Simulation summary

Task: estimate the r2SCAN result for β-CuCNS (P6_3mc) (remark: without LO-TO splitting).
Answer: top optical phonon 2237 cm-1
In the lab, CuCNS (3-layer polytype, R3m) shows a highest zone-centre phonon of 2173 cm⁻¹ (powder, Raman).

Q: What does PET-MAD-S 1.6 (machine-learned potential) give for CuInAl3GaO8 (R3m) (-0.5% biaxial strain in the (0001) plane) (remark: without LO-TO splitting)?
A: The top optical phonon is 772 cm-1.

Task: estimate the PBEsol result for TaPt5 (C2/m) (-1.5% biaxial strain in the (001) plane) (remark: without LO-TO splitting).
Answer: top optical phonon 189 cm-1

Q: What does HSE06 give for SiGe4C (P3m1) (+2.25% uniaxial strain along [1-100]) (remark: without LO-TO splitting)?
A: The top optical phonon is 659 cm-1.

Task: estimate the LDA result for zinc-blende aluminum phosphide (F-43m) (+3.6% uniaxial strain along [111]) (remark: without LO-TO splitting).
Answer: top optical phonon 433 cm-1
Experimentally, unstrained AlP (zincblende, F-43m) has a zone-centre TO phonon of 54.5 meV.

Task: estimate the SevenNet-0 (machine-learned potential) result for Pd3Hf5 (P4/mmm) (on the lattice of Hf5Ni3) (remark: without LO-TO splitting).
Answer: top optical phonon 157 cm-1

Task: estimate the HSE06 result for Cs2Sn2Cl5I (Amm2) (+1% biaxial strain in the (001) plane) (remark: without LO-TO splitting).
Answer: top optical phonon 263 cm-1

Task: estimate the SevenNet-0 (machine-learned potential) result for SrCaPb2O6 (Pmc21) (remark: without LO-TO splitting).
Answer: top optical phonon 554 cm-1

Q: What does r2SCAN give for Al5InAsSb5 (P3m1) (at 6 GPa) (remark: without LO-TO splitting)?
A: The top optical phonon is 396 cm-1.

Task: estimate the PBEsol result for Ni2In3 (P-3m1) (+2% biaxial strain in the (11-20) plane, other dimensions held) (remark: without LO-TO splitting).
Answer: top optical phonon 191 cm-1

Task: estimate the PBEsol result for RePbF6 (R-3) (remark: without LO-TO splitting).
Answer: top optical phonon 613 cm-1

Q: What does r2SCAN+D3(BJ)-ATM give for RbP3 (I4/mcm) (remark: without LO-TO splitting)?
A: The top optical phonon is 824 cm-1.

Q: What does r2SCAN give for MoBa3O6 (C2/m) (+2% biaxial strain in the (010) plane) (remark: without LO-TO splitting)?
A: The top optical phonon is 747 cm-1.

Q: What does PBEsol give for Ti2BiLiO6 (P4mm) (remark: without LO-TO splitting)?
A: The top optical phonon is 794 cm-1.

Q: What does PBEsol give for B19 PtMo (+1% uniaxial strain along [001]) (remark: without LO-TO splitting)?
A: The top optical phonon is 221 cm-1.

Q: What does rev-vdW-DF2 give for Al2Pt2LaIn (P-3m1) (remark: without LO-TO splitting)?
A: The top optical phonon is 301 cm-1.

Q: What does r2SCAN give for AlGaInP3 (P6_3mc) (remark: without LO-TO splitting)?
A: The top optical phonon is 455 cm-1.

Q: What does rVV10 give for Hf2SSeTe2 (P3m1) (remark: without LO-TO splitting)?
A: The top optical phonon is 282 cm-1.

Task: estimate the SevenNet-0 (machine-learned potential) result for FeLaGe3 (I4mm) (-0.75% biaxial strain in the (001) plane) (remark: without LO-TO splitting).
Answer: top optical phonon 264 cm-1

Q: What does PBEsol give for tantalum tetraboride (P6_3/mmc) (remark: without LO-TO splitting)?
A: The top optical phonon is 935 cm-1.

Q: What does SevenNet-l3i5+D3(BJ) (machine-learned potential) give for TlPbNaBr6 (P312) (remark: without LO-TO splitting)?
A: The top optical phonon is 140 cm-1.

Task: estimate the PET-OMat-S (machine-learned potential) result for Zn4CdSe2Te3 (R3m) (-1% uniaxial strain along [1-100]) (remark: without LO-TO splitting).
Answer: top optical phonon 213 cm-1

Q: What does PET-MAD-S 1.6 (machine-learned potential) give for Lu2Ba3O7 (I4/mmm) (at 6 GPa) (remark: without LO-TO splitting)?
A: The top optical phonon is 617 cm-1.

Q: What does PBEsol give for Zn2CdMgS4 (I-42m) (+1.5% uniaxial strain along [110]) (remark: without LO-TO splitting)?
A: The top optical phonon is 365 cm-1.